| compound | space group | case | theory | calculated bandgap [eV] | lab value |
|---|---|---|---|---|---|
| KAuS | Cmcm | - | HSE06@PBE | 3.0 | - |
| Sc<sub>2</sub>TaNbO<sub>8</sub> | P2 | - | DFT-HSE06 | 5.2 | - |
| ordered In<sub>0.5</sub>Ga<sub>0.5</sub>S | R3m | - | DFT-PBEsol | 0.8 | - |
| lithium tantalate (LiTaO<sub>3</sub>) | C2/m | - | revPBE | 4.3 | LiTaO3 (R3c): band gap 4.53 eV (powder, diffuse reflectance) |
| antimony telluride (Sb<sub>2</sub>Te<sub>3</sub>) | Pnma | ultrathin sheet, 2-layer stack | HSE06@PBE | 0.8 | Sb2Te3 (phase not stated): band gap 0.3 eV (approximate value, p-type) |
| Mo<sub>3</sub>B<sub>2</sub>(100) surface | P4/mbm | t<sub>film</sub> = 9.0 Å | DFT-r2SCAN | 0.0 | - |
| SrLaSi<sub>4</sub> | P2/c | - | DFT-PBE | 0.0 | - |
| rutile SnO2 | P42/mnm | (110) surface, 13.5 Å film | DFT-PBEsol | 0.9 | bulk SnO2 (rutile, P42/mnm): band gap 3.8 eV (powder, UV-vis-NIR diffuse reflectance) |